{"compound": "cubic lead(II) titanate", "space_group": "Pm3̄m, #221", "method": "DFT-r2SCAN", "shear modulus (Hill average) [GPa]": 103.2, "Young's modulus (Hill average) [GPa]": 262.7, "elastic constant C11 [GPa]": 320.3, "elastic constant C12 [GPa]": 129.2, "elastic constant C44 [GPa]": 108.6, "measured": "C11 234 GPa (cubic paraelectric, 783 K), C44 62 GPa (cubic paraelectric, 783 K); PbTiO3 (P4mm): Young's modulus 81 GPa (298 K)"}
{"compound": "AlGaO₆Sc₂", "space_group": "Cm, #8", "system": "-1.5% strain along the [100] axis, no transverse cell relaxation", "method": "MACE-MPA-0 (machine-learned potential)", "energy relative to the unstrained cell [meV/atom]": 1.353, "uniaxial stress, positive in tension [GPa]": -2.623}
{"compound": "In5P2As3", "space_group": "Imm2", "system": "+2% biaxial strain in the (010) plane", "method": "GFN1-xTB (tight binding)", "energy relative to the unstrained cell [meV/atom]": 5.927, "mean in-plane stress, positive in tension [GPa]": 1.755}
{"compound": "AsClFe", "space_group": "Pmn2₁, #31", "method": "DFT (LDA)", "hole mass (harmonic mean over directions) [m_e]": 1.406}
{"compound": "AgCu3O2", "space_group": "Cmce", "system": "+2% uniaxial strain along [100]", "method": "DFT-PBE", "energy relative to the unstrained cell [meV/atom]": 0.463}
{"compound": "MoSi2C3", "space_group": "P3m1", "method": "PW91", "density of states within about 0.4 eV of the Fermi level [states/eV per atom]": 0.274}
{"compound": "Mo₂S₃Se₅W₂", "space_group": "P3m1, #156", "system": "(0001)-plane biaxial strain: -0.75%", "method": "GFN1-xTB (tight binding)", "volume [Å³ per atom]": 18}
{"compound": "Au₃Pb", "space_group": "Fm3̄m, #225", "method": "TPSS", "volume [Å³ per atom]": 20}
{"compound": "Ge3Si", "space_group": "P3m1", "system": "+2.4% biaxial strain in the (0001) plane", "method": "MACE-MPA-0 (machine-learned potential)", "remark": "without LO-TO splitting", "highest zone-center phonon [cm⁻¹]": 317}
{"compound": "βII-trilithium vanadate", "system": "ε_[010] = -0.8%, uniaxial", "method": "DFT-PBE", "lowest optical phonon at the zone centre (negative if imaginary) [cm⁻¹]": 143.8, "mean electronic relative permittivity": 3.185, "long-wavelength refractive index (mean over directions)": 1.784}
{"compound": "monoclinic zirconium(IV) oxide", "space_group": "P2₁/c, #14", "method": "PBE0@PBE", "computed band gap [eV]": 6.3, "measured": "band gap 5.5 eV"}
{"compound": "Co₆Ge₆Sc", "space_group": "P6/mmm, #191", "method": "DFT-PBE", "density [g/cm³]": 8.065, "mean distance to the nearest neighbour [Å]": 2.454, "lattice constant a [Å]": 5.051, "lattice constant c [Å]": 7.775, "mean distance from the Co site to its 10 nearest neighbours [Å]": 2.506, "measured": "a = 5.056, c = 7.799 Å (HfFe6Ge6 type)"}
{"compound": "BiLi₄Nb₂O₁₂Ta", "space_group": "R3, #146", "system": "ε_[0001] = +1.5%, uniaxial", "method": "DFT-PBEsol", "remark": "doubtful", "hole mass (harmonic mean over directions) [m_e]": 2.117}
{"compound": "AsGaInSb", "space_group": "R3m, #160", "system": "(0001)-plane biaxial strain: +2%", "method": "DFT (LDA)", "strain normal to the (0001) plane [%]": -1.214}
{"compound": "ordered HgSe₀.₇₅Te₀.₂₅", "space_group": "P3m1, #156", "method": "DFT (LDA)", "bulk modulus [GPa]": 53}
{"compound": "rutile MnF2", "space_group": "P42/mnm", "method": "PBE+U", "largest spin moment on one atom [μB]": 4.563, "measured": "ordered moment 5 μB (rutile, for Mn)"}
{"compound": "O₄Pb₃Zn", "space_group": "I4mm, #107", "method": "optB88-vdW", "volume [Å³ per atom]": 20}
{"compound": "Ga₂Lu₃Mn₃Si", "space_group": "P6̄, #174", "system": "(0001)-plane biaxial strain: -2%", "method": "DFT-PBEsol", "strain normal to the (0001) plane [%]": 2.251}
{"compound": "Re2S3Se", "space_group": "R3m", "method": "optB88-vdW", "density of states within about 0.2 eV of the Fermi level [states/eV per atom]": 0.805}
{"compound": "CdGe₃Mg₂O₆", "space_group": "Cm, #8", "method": "DFT-PBE", "computed band gap [eV]": 1.3}
{"compound": "Al₂Au₂Th", "space_group": "P4/nmm, #129", "system": "(110)-plane biaxial strain: -1.5%", "method": "PET-OMat-S (machine-learned potential)", "lowest optical phonon at the zone centre (negative if imaginary) [cm⁻¹]": 49.60}
{"compound": "Cl₈S₂Sb₂Zn₃", "space_group": "C2/m, #12", "method": "DFT-PBEsol", "electron effective mass [electron masses]": 0.72}
{"compound": "chromium sesquioxide (Cr₂O₃)", "space_group": "R3̄c, #167", "system": "ε_[112̄0] = +2.25%, uniaxial", "method": "CHGNet 0.3.0 (machine-learned potential)", "energy relative to the unstrained cell [meV/atom]": 2.551, "uniaxial stress, positive in tension [GPa]": 3.503}
{"compound": "AlAsO₃", "space_group": "R3m, #160", "system": "under 3 GPa", "method": "PW91", "hole mass (harmonic mean over directions) [m_e]": 1.415}
{"compound": "MoNb", "space_group": "Cmmm, #65", "system": "under 4 GPa", "method": "DFT-PBEsol", "volume [Å³ per atom]": 16}
{"compound": "rhombohedral sodium metaniobate", "space_group": "R3c, #161", "method": "DFT-PBEsol", "bulk modulus [GPa]": 116, "measured": "NaNbO3 (Pbcm): bulk modulus 157.5 GPa (298 K)"}
{"compound": "BaHfO₆SrZr", "space_group": "P2/m, #10", "system": "under 8 GPa", "method": "SCAN", "electron effective mass [electron masses]": 0.51}
{"compound": "IrPS", "space_group": "Pmn2₁, #31", "method": "DFT (LDA)", "density [g/cm³]": 9.350, "mean distance to the nearest neighbour [Å]": 2.231, "lattice constant a [Å]": 3.587, "lattice constant b [Å]": 4.510, "lattice constant c [Å]": 5.605, "mean distance from the P site to its 4 nearest neighbours [Å]": 2.283, "measured": "IrPS (pyrite type): density 9.4 g/cm³ (298 K, X-ray density)"}
{"compound": "KLiO₆Ta₂", "space_group": "Pmm2, #25", "method": "DFT-PBEsol", "remark": "without LO-TO splitting", "highest zone-center phonon [cm⁻¹]": 862}
{"compound": "ordered InP₀.₆As₀.₄", "space_group": "Cm, #8", "system": "ε_[010] = -1.2%, uniaxial", "method": "DFT-PBEsol", "energy relative to the unstrained cell [meV/atom]": 0.930, "uniaxial stress, positive in tension [GPa]": -0.962}
{"compound": "ITa₂", "space_group": "C2/m, #12", "method": "DFT-PBEsol", "remark": "without LO-TO splitting", "highest zone-center phonon [cm⁻¹]": 179}
{"compound": "Ga₂InSb₃", "space_group": "Cmc2₁, #36", "method": "SevenNet-l3i5 (machine-learned potential)", "remark": "without LO-TO splitting", "highest zone-center phonon [cm⁻¹]": 180}